DFT results

We ran HSE06 on In3AlSb4 (space group P3m1) and found that its calculated band gap is 0.70 eV. We ran HSE06 on alpha-CdSO4 (space group Pmn21) and found that its calculated band gap is 5.24 eV. When L21 Co2FeSi (uniaxially strained by -3.6% along [001]) is calculated with HSEsol, the calculated band gap is 0.00 eV. Measurements on unstrained Al0.25Ga0.25In0.5P (alloy, F-43m) find a band gap of 2.25 eV (disordered alloy, at direct-indirect crossover composition). We ran r2SCAN on In2GaAlP4 (space group Pm) (-1% uniaxial strain along [010]) and found that its calculated band gap is 1.36 eV. We ran r2SCAN0 on Mg2ZnN2 (space group I4/mmm) and found that its calculated band gap is 2.28 eV. We ran HSE06 on Ba2CaCl6 (space group P-62m) and found that its calculated band gap is 5.48 eV. As measured, In0.25Ga0.75As (alloy, F-43m) has a band gap of 1.18 eV (film, strained on GaAs, optical measurement). We ran vdW-DF3-opt2 on InGa3As4 (space group Pmm2) and found that its calculated band gap is 0.00 eV. We ran PBEsol on Cs2SnF3Br (space group I4mm, #107) and found that its calculated band gap is 3.35 eV. When KScO2 (space group P4/nmm, #129) is calculated with HSE06, the calculated band gap is 5.15 eV. When ordered SrSe0.8Te0.2 (space group Immm, #71) (uniaxially strained by +3.6% along [001]) is calculated with HSE06, the calculated band gap is 2.68 eV. When NiAgAl (space group Cmcm, #63) is calculated with PBEsol+SOC, the calculated band gap is 0.00 eV. We ran HSE06 on Pb2CdSn2S5 (space group R-3m, #166) (+0.75% biaxial strain parallel to (0001)) and found that its calculated band gap is 0.67 eV. When Cd4SSe3 (space group Pm) (+1.6% biaxial strain in the (001) plane, other dimensions held) is calculated with evGW0@r2SCAN, the calculated band gap is 1.38 eV. We ran revPBE0 on ordered In0.4Al0.6P (space group I-4m2, #119) and found that its calculated band gap is 3.03 eV. When Cu2CdGeSe2Te2 (space group Fmm2) is calculated with HSE06, the calculated band gap is 0.64 eV. When ordered In0.5Ga0.5SeI (space group Cm, #8) (+1.5% biaxial strain parallel to (010)) is calculated with HSE06+D3(BJ), the calculated band gap is 2.03 eV. We ran HISS on Pr2CuNi3B4 (space group C222, #21) and found that its calculated band gap is 0.00 eV. We ran PBEsol on LuRhH6 (space group R-3m, #166) and found that its calculated band gap is 0.60 eV. When LiIn2AsTe2 (space group I-4m2, #119) is calculated with PBEsol, the calculated band gap is 0.58 eV. When GaP2 (space group Pa-3, #205) is calculated with HSE12s, the calculated band gap is 0.00 eV. We ran AM05 on MgGaAlO4 (space group R3m, #160) and found that its calculated band gap is 3.11 eV. In experiments on unstrained ZnCN2 (I-42d), the band gap is 4.32 eV (indirect gap). When ZnCN2 (space group I-42d) (-1.5% uniaxial strain along [110], other dimensions held) is calculated with HSE06, the calculated band gap is 4.89 eV. When HfV2WN4 (space group Pmm2, #25) (constrained to the HfNb2WN4 lattice) is calculated with MS-B86bl, the calculated band gap is 0.00 eV. When In2GaAl3N6 (space group P3m1) is calculated with HSE06, the calculated band gap is 1.90 eV. We ran PBE0@PBE on chalcopyrite MgSnAs2 (space group I-42d, #122) and found that its calculated band gap is 1.76 eV. When ordered Sn0.125Si0.875 (space group P-4m2, #115) is calculated with HSE06, the calculated band gap is 0.84 eV. When ordered Sc0.5In0.25Al0.25N (space group Pm, #6) (+1% biaxial strain parallel to (010)) is calculated with GW (G0W0@HSE06), the calculated band gap is 3.09 eV. When stannite CuZn2InS4 is calculated with HSE06, the calculated band gap is 2.06 eV. We ran r2SCAN-L on Cu2ZrTe3 (space group C2/m, #12) (remark: doubtful: the gap is so narrow that the bands may be crossed or inverted) and found that its calculated band gap is 0.07 eV. We ran r2SCAN+D4 on InBiOTe (space group Cmme, #67) (at 1.5 GPa) and found that its calculated band gap is 0.00 eV. When Cs2SnHgBr6 (space group R-3) (+2.4% biaxial strain in the (0001) plane) is calculated with r2SCAN, the calculated band gap is 0.43 eV. We ran LDA on BaPb3Se4 (space group Cmmm, #65) (constrained to the BaPb3S4 lattice) and found that its calculated band gap is 0.48 eV.